Task: estimate the HSE06 hybrid DFT result for monoclinic Na11BiSn4O16 [P2, #3].
Answer: theoretical bandgap energy 1.69 eV

Q: What does r2SCAN meta-GGA give for cubic YPtCu4 [F-43m, #216]?
A: The theoretical bandgap energy is 0.00 eV.

Task: estimate the r2SCAN+U result for the (10-14) surface of CrMoF6 [R-3].
Answer: surface energy σ 1.28 J m⁻²

Q: What does r2SCAN meta-GGA give for orthorhombic MgMn4Ge3 [Pnma, #62]?
A: The density is 6.36 g/cm3, the energy above the convex hull of competing phases is 53 meV/atom, the cohesive energy (E_coh) is 3.46 eV/atom and the DOS at the Fermi level is 0.41 per eV per atom.

Task: estimate the r2SCAN meta-GGA result for monoclinic Ca3RhBi3 [P21/m, #11].
Answer: E_f -0.79 eV/atom

Q: What does r2SCAN meta-GGA give for orthorhombic TaMoO [Cmc21, #36]?
A: The E_f is -1.41 eV/atom.

Task: estimate the r2SCAN meta-GGA result for cubic Co2TiIn [Fm-3m, #225].
Answer: density 8.29 g/cm3, energy above the convex hull of competing phases -25 meV/atom, cohesive energy (E_coh) 4.40 eV/atom and DOS at the Fermi level 0.30 per eV per atom

Task: estimate the r2SCAN meta-GGA result for orthorhombic Ta14NbRh [Cmmm, #65].
Answer: theoretical bandgap energy 0.00 eV

Q: What does r2SCAN meta-GGA give for Ti3Ta3Mn6Ge5Si [Pm]?
A: The E_f is -0.49 eV/atom.

Task: estimate the r2SCAN meta-GGA result for antiperovskite Ca3BiN [Pm-3m].
Answer: magnetization M 0.00 μ_B/atom

Q: What does r2SCAN+U give for triclinic Cu2MoO5 [P-1, #2]?
A: The bulk modulus B is 59 GPa.

Task: estimate the r2SCAN+U+rVV10 result for Rb2VI4Cl2 [C2/m] (remark: the magnetic order is undecided).
Answer: highest magnetic moment on any atom 1.03 μB, net magnetization 0.00 T and lowest energy among non-FM spin configurations, referenced to FM -1 meV per magnetic atom

Q: What does r2SCAN meta-GGA give for hexagonal Hf2NbO6 [P63/mmc, #194]?
A: The theoretical bandgap energy is 0.00 eV.

Q: What does r2SCAN meta-GGA give for orthorhombic V6Fe12Ga5Ge [Pmmm, #47]?
A: The highest magnetic moment on any atom is 2.16 μB, the net magnetization is 0.00 T and the magnitude of the spin polarization at the Fermi level is 0.00 %.

Q: What does r2SCAN+rVV10 give for tetragonal La2PdAg2Bi4 [P4/nmm, #129]?
A: The density is 10.04 g/cm3, the energy above the convex hull of competing phases is 17 meV/atom, the cohesive energy (E_coh) is 3.94 eV/atom and the DOS at the Fermi level is 0.45 per eV per atom.

Q: What does r2SCAN meta-GGA give for monoclinic NbSn2 [C2/m, #12] (without spin polarization)?
A: The theoretical bandgap energy is 0.00 eV.
Experiment gives NbSn2 (Fddd) a band gap of 0 eV (a metal, no gap).